First-principles data

compound & symmetry & case & method & remark & result & experimental value \\
\hline
Hf2PdN & R3m & - & DFT-PBEsol & - & elastic constant C13 122.6 GPa; elastic constant C33 362.4 GPa; elastic constant C44 64.01 GPa; Drude plasma energy (mean over directions) 3.375 eV; Drude plasma energy (in the basal plane) 3.950 eV; Drude plasma energy (along c) 1.726 eV & - \\
orthorhombic Sn$_2$Ge$_4$SiC & Fmm2, No. 42 & ε_[001] = +2.4%, uniaxial & GFN1-xTB (tight binding) & - & volume 22 Å³ per atom & - \\
tetragonal CuPt & P4/nmm, No. 129 & - & EAM (force field) & without LO-TO splitting & highest zone-center phonon frequency 247 cm⁻¹ & - \\
rhombohedral V$_3$Mo$_3$Ge$_2$ & R32, No. 155 & - & HSEsol & - & density of states within about 0.2 eV of the Fermi level 0.292 states/eV per atom & - \\
tetragonal SrNi$_2$Si$_2$ & I4/mmm, No. 139 & -2.4% equibiaxial strain in (001) & MACE-MPA-0 (machine-learned potential) & - & volume 17 Å³ per atom & - \\
orthorhombic MoW$_3$Ir$_2$Ni$_2$ & Fmm2, No. 42 & - & MACE-MPA-0 (machine-learned potential) & - & formation energy -0.1 eV per atom & - \\
rhombohedral molybdenum trichloride (MoCl$_3$) & R$\bar{3}$c, No. 167 & - & DFT-PBEsol & not the ground state & volume 22 Å³ per atom & MoCl3 (C2/c): volume = 22.32 Å³/atom (diffraction) \\
orthorhombic MnCoPtNi & Pmmm, No. 47 & +0.75% equibiaxial strain in (001) & MACE-MPA-0 (machine-learned potential) & - & lowest optical phonon at the zone centre (negative if imaginary) 143.3 cm⁻¹ & - \\
tetragonal NiPt$_2$Pd & P4/mmm, No. 123 & - & r²SCAN+rVV10 & - & net magnetic moment 0.5 μB per atom & - \\
trigonal Sc$_2$YN$_3$ & P$\bar{3}$m1, No. 164 & - & PET-OMAD-S (machine-learned potential) & - & volume 12 Å³ per atom & - \\
tetragonal Ti$_3$CN$_2$ & I4/mmm, No. 139 & - & PET-OMAD-S (machine-learned potential) & - & elastic constant C44 152.0 GPa; Poisson's ratio (Hill average) 0.228; longitudinal speed of sound in a polycrystal 9.691 km/s; transverse speed of sound in a polycrystal 5.750 km/s; elastic Debye temperature 896.3 K & - \\
monoclinic V$_{10}$InGa & C2/m, No. 12 & - & DFT (r2SCAN) & - & density of states within about 0.4 eV of the Fermi level 0.901 states/eV per atom; highest zone-centre vibration of the computed cell 333.5 cm⁻¹; energy of mixing from V5In and V5Ga in the Cmmm structure 9.861 meV/atom & - \\
tetragonal MgZn$_3$O$_4$ & I$\bar{4}$2m, No. 121 & ε_[100] = -0.5%, uniaxial & rigid-ion Morse (force field) & - & energy relative to the unstrained cell 0.036 meV/atom; uniaxial stress, positive in tension -0.196 GPa & - \\
tetragonal LaCoIrGe$_2$ & I$\bar{4}$m2, No. 119 & - & hybrid DFT (HSE06) & - & density of states within about 0.2 eV of the Fermi level 0.257 states/eV per atom; shear modulus (Hill average) 89.74 GPa; Young's modulus (Hill average) 220.3 GPa; elastic constant C11 258.6 GPa; elastic constant C12 78.73 GPa; elastic constant C13 88.42 GPa & - \\
orthorhombic Rb$_2$Li$_2$CaZnSe$_4$ & C222, No. 21 & strained +2.25% in shear between [010] and [001] & GLLB-SC & - & calculated smallest direct gap 4.403 eV & - \\
tetragonal Rh$_3$NiAl$_4$ & P4/mmm, No. 123 & - & DFT-PBEsol & - & density of states within about 0.2 eV of the Fermi level 0.396 states/eV per atom; shear modulus (Hill average) 92.17 GPa; Young's modulus (Hill average) 240.0 GPa; elastic constant C11 299.0 GPa; elastic constant C12 139.6 GPa; elastic constant C13 169.3 GPa & - \\
FePtO3 & R-3 & - & DFT (r2SCAN) & not the ground state & density of states within about 0.2 eV of the Fermi level 0.765 states/eV per atom; largest spin moment on one atom 3.637 μB & - \\
rhombohedral Cd$_2$Zn$_3$S$_2$Te$_3$ & R3m, No. 160 & at p = 0.5 GPa & hybrid DFT (HSE06) & - & calculated smallest direct gap 0.954 eV & - \\
trigonal ZrRuCl$_6$ & P31m, No. 157 & - & TM & - & mean electron effective mass 2.16 electron masses & - \\
trigonal W$_2$HfSi$_2$C$_5$ & P3m1, No. 156 & - & hybrid DFT (HSE06) & - & volume 12 Å³ per atom & - \\
hexagonal Ti$_4$MgC$_2$P & P$\bar{6}$m2, No. 187 & - & DFT-PBEsol & - & bulk modulus 126 GPa & - \\
Cs3F2Br & P-3m1 & - & HISS & - & calculated smallest direct gap 5.947 eV & - \\
monoclinic niobium pentoxide (Nb$_2$O$_5$) & C2/m, No. 12 & - & hybrid DFT (HSE06) & doubtful: a label or description may not fit the structure that was computed & calculated smallest direct gap 4.142 eV & Nb2O5 (orthorhombic, Pbam): band gap = 3.5 eV \\
triclinic Si$_3$GeN$_4$O$_2$ & P1, No. 1 & - & DFT (r2SCAN) & - & mean electronic relative permittivity 3.517; long-wavelength refractive index (mean over directions) 1.875 & - \\
cubic Tl$_2$SCl$_6$ & Fm$\bar{3}$m, No. 225 & - & AK13 & - & calculated band gap 2.5 eV & - \\
orthorhombic La$_2$Pt$_2$Hg & Immm, No. 71 & in the unit cell of La$_2$Pt$_2$Zn & DFT-PBEsol & - & mean distance to the nearest neighbour 2.805 Å; mean distance from the Hg site to its 4 nearest neighbours 2.722 Å & - \\
rhombohedral Sr$_2$SI$_2$ & R$\bar{3}$m, No. 166 & - & rVV10 & - & volume 37 Å³ per atom & - \\
CoSn2 & Fm-3m & - & hybrid DFT (HSE06) & - & lowest optical phonon at the zone centre (negative if imaginary) 149.8 cm⁻¹ & - \\
PdPt2Cu & P4/mmm & - & HISS & - & calculated band gap 0.0 eV & - \\
VTa2 & P-3m1 & on the lattice of VMo2 & DFT (r2SCAN) & - & resistivity from phonons at 300 K (in the basal plane) 22.14 μΩ cm; resistivity from phonons at 300 K (along c) 17.70 μΩ cm; electron-phonon coupling constant λ 1.008; electrons' mean free path at 300 K 2.706 nm & - \\
orthorhombic VMoS$_4$ & Amm2, No. 38 & in the unit cell of WMoS$_4$ & rVV10 & - & calculated band gap 0.0 eV & - \\
hexagonal magnesium diboride & - & - & CHGNet 0.3.0 (machine-learned potential) & without LO-TO splitting & highest zone-center phonon frequency 544 cm⁻¹ & - \\